## AlB2-type TiB2 (space group P6/mmm)
PBEsol results
volume per atom: 8.4 Å³/atom
experimental value: volume 8.59 Å³/atom (diffraction)

## Hf2Ti3N5 (space group Immm, no. 71)
PET-OMAD-S (machine-learned potential) results
volume per atom: 10.2 Å³/atom

## ZnGeO3 (space group C2/c, no. 15)
MACE-MPA-0 (machine-learned potential) results
volume per atom: 12.5 Å³/atom

## Cd2HgS3 (space group Cmc2_1, no. 36)
PET-OMat-S (machine-learned potential) results
volume per atom: 26.4 Å³/atom